Computed values

Calculations on InAu2BiSb2 (space group R3m) with PBE yield a lattice constant a of 4.640 Å, a lattice constant c of 26.33 Å, a density of 9.752 g/cm³, a mean distance to the nearest neighbour of 2.892 Å and a shortest distance between two atoms of 2.833 Å.

Calculations on a Sb atom occupying a Re lattice site (Sb_Re) in CsGaRe2O6 (space group P4/mmm) (1 of 6 replaced) with PBEsol yield a lattice constant a of 6.006 Å, a lattice constant c of 3.835 Å, a mean distance from the doped site to its 6 nearest neighbours of 2.225 Å and a change in volume per atom of 4.699 %.

With PBE, we obtain for sinoite (Si2N2O) a lattice constant a of 8.966 Å, a lattice constant b of 5.548 Å, a lattice constant c of 4.896 Å, a density of 2.733 g/cm³, a mean distance to the nearest neighbour of 1.677 Å and a shortest distance between two atoms of 1.639 Å. In experiments on Si2N2O (Cmc21), a = 8.891, b = 5.478, c = 4.83 Å (diffraction, on the paper's own axes) and the density is 2.81 g/cm³ (orthorhombic, theoretical density).

With r2SCAN, we obtain for AgCuSn (space group I4/mmm) a lattice constant a of 4.184 Å and a lattice constant c of 12.63 Å.

With PBE, we obtain for Ge2SiN4 (space group Cc) a lattice constant a of 6.788 Å, a lattice constant b of 9.527 Å and a lattice constant c of 5.835 Å.

With r2SCAN, we obtain for a Ge atom occupying a P lattice site (Ge_P) in InGa2PAs2 (space group Cm) (1 of 5 replaced) a lattice constant a of 7.040 Å, a lattice constant b of 12.21 Å, a lattice constant c of 4.060 Å, a mean distance from the doped site to its 4 nearest neighbours of 2.487 Å and a change in volume per atom of 0.824 %.

With PBE, we obtain for Ca substituting for Ba in BaPbSSe (space group R3m) (1 in 7) a lattice constant a of 4.484 Å, a lattice constant c of 21.69 Å, a mean distance from the doped site to its 6 nearest neighbours of 2.998 Å and a change in volume per atom of -1.603 %.

Calculations on YSc2AlN4 (space group Cm) with r2SCAN yield a lattice constant a of 10.52 Å, a lattice constant b of 3.164 Å, a lattice constant c of 5.651 Å, a density of 4.675 g/cm³, a mean distance to the nearest neighbour of 2.141 Å and a mean distance from Al to its 5 nearest neighbours of 2.112 Å.

Calculations on HfTaSe2Te2 (space group Pm) with PBE+D3(BJ) yield a lattice constant a of 6.330 Å, a lattice constant b of 3.649 Å and a lattice constant c of 6.357 Å.

Calculations on Y2O3 (space group R-3c) with PBE yield a lattice constant a of 5.804 Å, a lattice constant c of 15.19 Å, a density of 5.078 g/cm³, a mean distance to the nearest neighbour of 2.244 Å and a shortest distance between two atoms of 2.244 Å. Experiment gives Y2O3 (Ia-3) a density of 5.01 g/cm³ (theoretical density).

Calculations on SnSi3 (space group C2/m) with r2SCAN yield a lattice constant a of 13.31 Å, a lattice constant b of 4.036 Å, a lattice constant c of 7.032 Å, a density of 3.621 g/cm³, a mean distance to the nearest neighbour of 2.405 Å and a β of the conventional cell of 99.77 °.

Calculations on a Ga atom occupying a Ge lattice site (Ga_Ge) in TiGeSi (space group F222) (1 of 12 replaced) with PBE yield a lattice constant a of 4.933 Å, a lattice constant b of 8.465 Å, a lattice constant c of 8.716 Å, a mean distance from the doped site to its 10 nearest neighbours of 2.741 Å and a change in volume per atom of 0.137 %.

With PBEsol, we obtain for YSc4N5 (space group I4/mmm) a lattice constant a of 3.229 Å, a lattice constant c of 22.71 Å, a density of 4.753 g/cm³, a mean distance to the nearest neighbour of 2.209 Å and a shortest distance between two atoms of 2.189 Å.

With PBEsol, we obtain for SnGe3Si2N8 (space group Pm) a lattice constant a of 7.968 Å, a lattice constant b of 3.076 Å and a lattice constant c of 8.071 Å.

With PBEsol, we obtain for HfTiCo2Sb2 (space group R3m) a lattice constant a of 4.178 Å and a lattice constant c of 20.48 Å.

Calculations on a Si atom occupying an In lattice site (Si_In) in Cu2InGaO4 (space group P-3m1) (1 of 4 replaced) with PBEsol yield a lattice constant a of 3.096 Å, a lattice constant c of 11.47 Å, a mean distance from the doped site to its 6 nearest neighbours of 1.828 Å and a change in volume per atom of -3.229 %.

Calculations on InAl2P3 (space group P3m1) with PBE yield a lattice constant a of 3.996 Å, a lattice constant c of 9.806 Å, a density of 3.204 g/cm³, a mean distance to the nearest neighbour of 2.408 Å and a shortest distance between two atoms of 2.369 Å.

Calculations on Ga substituting for Sn in Cd2TiSnO6 (space group R3) (1 in 4) with PBEsol yield a lattice constant a of 5.352 Å, a lattice constant c of 14.84 Å, a mean distance from the doped site to its 6 nearest neighbours of 2.020 Å and a change in volume per atom of -1.319 %.

With LDA, we obtain for RbBr (space group Pm-3m) a lattice constant a of 3.972 Å, a density of 4.381 g/cm³, a mean distance to the nearest neighbour of 3.440 Å and a shortest distance between two atoms of 3.440 Å. Experiment gives RbBr (Fm-3m) a density of 3.35 g/cm³ (single crystal, 300 K).

Calculations on an Al atom occupying a Si lattice site (Al_Si) in HfPdSi (space group Pnma) (1 of 8 replaced) with PBE yield a lattice constant a of 6.617 Å, a lattice constant b of 3.893 Å, a lattice constant c of 7.635 Å, a mean distance from the doped site to its 9 nearest neighbours of 2.699 Å and a change in volume per atom of 0.825 %.

Calculations on a Se atom occupying a Br lattice site (Se_Br) in CuBrI (space group P-4m2) (1 of 8 replaced) with PBE+D3(BJ) yield a lattice constant a of 3.818 Å, a mean distance from the doped site to its 2 nearest neighbours of 2.306 Å and a change in volume per atom of -1.886 %.

With PBE, we obtain for K2WCl6 (space group Fm-3m) a lattice constant a of 9.990 Å, a density of 3.163 g/cm³, a mean distance to the nearest neighbour of 2.638 Å and a mean distance from Cl to its nearest neighbour of 2.382 Å. In the lab, it shows a = 9.88 Å (K2PtCl6 type).

Calculations on a Li atom occupying a Ni lattice site (Li_Ni) in rocksalt NiO (dopant: Li, 12.5%) with PBEsol (remark: not the ground state; doubtful) yield a lattice constant a of 4.070 Å and a change in volume per atom of -1.902 %.

Calculations on Ge2SiC (space group Cm) with PBEsol yield a lattice constant a of 12.20 Å, a lattice constant b of 3.485 Å, a lattice constant c of 6.107 Å and a β of the conventional cell of 99.75 °.